Calculated properties

orthorhombic NaHgVO4 (space group Imma, #74), compare: mixture
functional: PBEsol against the same mixture relaxed again
PBEsol energy relative to the mixture of competing phases: 50 meV per atom

orthorhombic CsLu2CuTeSe3 (space group Cmcm, #63)
functional: r²SCAN+rVV10
calculated band gap: 0.82 eV

orthorhombic Mg7Cd2O9 (space group Immm, #71)
functional: r2SCAN
shear modulus μ: 99 GPa
E: 246 GPa

tetragonal Ta5CuAu3 (space group I4mm, #107), neutral vacant copper site, Cu-rich
functional: r2SCAN
defect formation enthalpy ΔHf: 1.37 eV

cubic Zn7Be24SiTe32 (space group P-43m, #215)
functional: r²SCANh
calculated band gap: 1.33 eV

orthorhombic Mn5FeCo6 (space group Cmmm, #65)
functional: r2SCAN
maximum local magnetic moment: 3.07 Bohr magnetons
volume magnetization μ0M: 2.14 T
absolute spin polarisation at the Fermi level: 83 %
min(E_non-FM) − EFM: 26 meV per magnetic atom

rhombohedral SiC (space group R-3m, #166), (01-15) face
functional: r2SCAN
surface formation energy: 3.18 J/m²
lab value: SiC (hexagonal, P63mc): mean surface energy 3 J/m²

tetragonal La2NTe (space group P4/nmm, #129)
functional: r2SCAN
incompressibility: 60 GPa

tetragonal LiLa2CuO2Te2 (space group P-4m2, #115), calcium substitutional on lanthanum
functional: the study of a defect (r²SCAN, against HSE06's band edges)
mid-gap defect formation energy in the most favourable chemical-potential limit: -0.64 eV

cubic Rb2LiCeF6 (space group Fm-3m, #225)
functional: r²SCAN+U
shear modulus μ: 16 GPa
E: 42 GPa

tetragonal LaMg2TaN4 (space group I-42m, #121)
functional: PBEsol ΔSCF, scaled to measurement
est. first 4f-to-5d transition energy of Ce(III) in absorption: 2.80 eV

orthorhombic KVO2(OH)2 (space group Fdd2, #43)
functional: G0W0 from r²SCAN
minimum direct gap from r²SCAN-based G₀W₀: 6.99 eV
Eg,dir − Eg (G0W0 on r2SCAN): 0.00 eV

triclinic Fe3Al2Si3 (space group P-1, #2)
functional: r2SCAN
volume per atom: 12.0 Å³ per atom
lab value: volume 12.54 Å³/atom (293 K, diffraction)

cubic ordered Hf0.5Zr0.5Ru (space group Fm-3m, #225), (211) face
functional: r2SCAN
work function Φ: 3.41 eV

orthorhombic TaVMo4 (space group Cmmm, #65), (001) face
functional: r2SCAN
surface formation energy: 3.00 J/m²

hexagonal LiMn6Ge6 (space group P6/mmm, #191)
functional: r2SCAN
incompressibility: 125 GPa

orthorhombic Cd2TaNbO7 (space group Imma, #74), (011) face
functional: r2SCAN
surface formation energy: 1.27 J/m²

SiP2O7NH3 (space group P3)
functional: HSE06
calculated band gap: 7.83 eV

orthorhombic Rb2MgSe2 (space group Ibam, #72)
functional: HSE06
calculated Eg^dir: 3.51 eV
calculated band gap including spin-orbit coupling: 3.22 eV

triclinic As2Se3 (space group P-1, #2)
functional: HSE06
calculated band gap: 1.95 eV
lab value: As2Se3 (amorphous): optical gap 1.76 eV (300 K, liquid quenched)

NbMo2ZnN (space group P4/nmm)
functional: PBEsol
calculated band gap: 0.00 eV

Cs3Ga2AlTe6 (space group I4/mcm)
functional: HSE06
calculated band gap: 1.97 eV

rhombohedral KBa7Sb3Te3 (space group R3, #146)
functional: r²SCAN+rVV10
density: 5.12 g/cc
energy above the lowest-energy combination of other phases: 15 meV per atom
cohesive energy (E_coh): 3.92 eV atom⁻¹

orthorhombic Ca2IrPd7Al2 (space group Pmmm, #47)
functional: r2SCAN
calculated band gap: 0.00 eV

tetragonal HgBeTe2 (space group P-4m2, #115)
functional: r2SCAN
shear modulus μ: 23 GPa
E: 59 GPa

rhombohedral Sc4Ti9C11 (space group R-3m, #166)
functional: r2SCAN
calculated band gap: 0.00 eV

rhombohedral KSc2Hf3B8O2 (space group R-3m, #166)
functional: r2SCAN
volume per atom: 10.8 Å³ per atom

cubic CuSn2S4 (space group P4332, #212)
functional: r²SCAN+rVV10
incompressibility: 74 GPa

monoclinic KSbTe (space group P21/m, #11)
functional: r²SCAN+rVV10
heat of formation: -0.66 eV atom⁻¹

NaBiS2 (space group P41212)
functional: r²SCAN+rVV10
volume per atom: 23.4 Å³ per atom

orthorhombic Cr2VMo2O12 (space group Pbcn, #60)
functional: r2SCAN
incompressibility: 44 GPa

trigonal KNbTeO6 (space group P312, #149)
functional: r2SCAN
heat of formation: -2.00 eV atom⁻¹